Simulation summary

3C-SiC (1 1 0) in F-43m, H-terminated 7.7 Å slab
functional: WC
remark: doubtful: it includes the strain energy of another functional's geometry
surface energy relative to the bulk and H2 molecules: -0.036 J/m²

Fe4Pt5Ni7 in Cmm2
functional: PBEsol
lattice constant a: 7.241 Å
lattice constant b: 7.414 Å
lattice constant c: 7.330 Å

In4Ga2P3Sb2As in Cm
functional: PBEsol
formation energy: -0.15 eV/atom

half-Heusler TaFeSb in F-43m, neutral Sb on the Fe site, 24-atom supercell
functional: PBEsol
remark: doubtful
net spin moment of the cell: 0.121 μB
largest spin moment on one atom: 0.035 μB

Pb6S5Se in P2/m, In substituting for Pb (site 1 of 4), 1 in 12
functional: r²SCAN
lattice constant a: 7.339 Å
lattice constant b: 4.231 Å
lattice constant c: 10.31 Å
mean distance from the doped site to its 6 nearest neighbours: 2.801 Å
change in volume per atom: -1.511 %

MoSTe in P-3m1, As-on-S substitution, 1-in-8 replacement
functional: MACE-MPA-0+D3(BJ) (machine-learned potential)
substitution energy: 1.30 eV

GaAl2N3 in P3m1, neutral N vacancy (next to 4 Al), 24-atom cell
functional: PBEsol
remark: doubtful: the moment doesn't fit the electron count, so bands are partly filled on this k-mesh
net spin moment of the cell: 0.623 μB
largest spin moment on one atom: 0.026 μB

PbSnSe2 (11-20) in R-3m, 6.4 Å slab
functional: PBEsol
mean distance to the nearest neighbour: 2.889 Å
distance between the film's outermost nuclei: 4.076 Å
shortest distance between two atoms: 2.834 Å

Sc2GaAlN4 in I-4, neutral Ga-site vacancy, 32-atom supercell
functional: PBE
remark: doubtful
net spin moment of the cell: 1 μB

CdHgZn3S5 in R3m
functional: PBE
mean electron effective mass: 0.13 m_e

InGaP2 (11-20) in P3m1, 8.0 Å slab
functional: HSE06@PBE
calculated smallest direct gap: 2.513 eV
expt.: bulk InGaP2 (alloy, F-43m): band gap = 1.9 eV (295 K)

ferroelectric LiTaO3 in R3c
functional: r²SCAN0
calculated band gap: 6.35 eV
expt.: band gap = 4.7 eV

vacancy-ordered double perovskite Cs2SnBr6
functional: r²SCAN
lattice constant a: 10.98 Å
density: 4.338 g/cm³
mean distance to the nearest neighbour: 2.908 Å
shortest distance between two atoms: 2.630 Å
expt.: a = 10.79 Å (J1_1 (K2PtCl6 type), diffraction)

SnGeSc2In2Se8 in C222
functional: r²SCAN
remark: doubtful: it includes the strain energy of another functional's geometry
formation energy: -0.89 eV/atom

Pb2TeSe in Cm
functional: PET-OMAD-S (machine-learned potential)
formation energy: -0.40 eV/atom

YSc3In2N6 in Pmmm
functional: PBEsol
longitudinal speed of sound in a polycrystal: 7.604 km/s
transverse speed of sound in a polycrystal: 4.441 km/s
elastic Debye temperature: 636.4 K

Cs4Au6S5 in P31m, Ba-on-Cs substitution (15-fold site), 25% Ba substitution
functional: TPSS
calculated widest gap near the Fermi level: 2.277 eV
calculated gap between filled and empty levels: 0.000 eV

ZrPtSi2 (1 1 0) in Pmn21, 10.0 Å slab
functional: PBE
calculated band gap: 0.00 eV

hcp Ru in P63/mmc
functional: PBE
lattice constant a: 2.721 Å
lattice constant c: 4.289 Å
expt.: a = 2.704, c = 4.282 Å (hcp, 298 K)

LiCoAs (0 0 1) in P4/nmm, 18.2 Å slab
functional: SevenNet-0 (machine-learned potential)
surface energy: 0.33 J/m2

RuCo3Ni2 in Pmmm
functional: r²SCAN
net magnetic moment: 1.26 μB/atom

SnIrO4 (1 1 0) in I41md, 4.6 Å slab
functional: PBEsol
work function: 5.86 eV

MnCoAlIn in Imma
functional: PBE
mean distance from In to its 8 nearest neighbours: 2.667 Å

face-centered cubic Au (1 1 1), 11.8 Å slab
functional: PET-MAD-S 1.6 (machine-learned potential)
surface energy: 0.83 J/m2
expt.: Au (Fm-3m): mean surface energy = 1.39 J/m² (polycrystal)

Mg4TeSe3 (11-20) in R3m, 8.7 Å slab
functional: PBEsol
remark: doubtful: it includes the strain energy of another functional's geometry
surface energy: 0.48 J/m2

TiO2-II (0 0 1), 7.3 Å slab
functional: rigid-ion Morse (force field)
surface energy: 1.72 J/m2
expt.: TiO2 (rutile, P42/mnm): mean surface energy = 2.2 J/m² (surface enthalpy)

CsSrI2Cl in Pm
functional: PBEsol
mean electron effective mass: 0.34 m_e

Ni2B in I4/mcm, (100) surface, 9.9 Å film
functional: LDA
work function: 4.74 eV

Ta2W2MoN5 in P3m1, neutral N-site vacancy (site 4 of 5), 40-atom supercell
functional: PBEsol
mean outward shift of the defect site's first shell of neighbours: -0.009 Å
largest shift of a host atom: 0.117 Å

La4Mg3Zn in Im-3m, neutral La-site vacancy, supercell size: 32 atoms, reference: pure elements
functional: r²SCAN+SOC
remark: doubtful: it includes the strain energy of another functional's geometry
formation energy: 2.03 eV

Fe2Pt8Co5Ni in I-42m
functional: SevenNet-l3i5 (machine-learned potential)
formation energy: -0.09 eV/atom

MgHgSi2S5O in P1
functional: HSE06@PBE
calculated band gap: 1.69 eV